Calculated properties

When MgSiP2 (I-42d) is measured, the band gap is 2.2 eV. When chalcopyrite magnesium silicon phosphide (I-42d) is calculated with DD-RSH-CAM, the calculated band-gap energy is 2.15 eV.
We ran r²SCAN on trigonal Cr-Ga compound Cr5Ga (P-3m1) and found that its magnetization M is 0.50 μB per atom.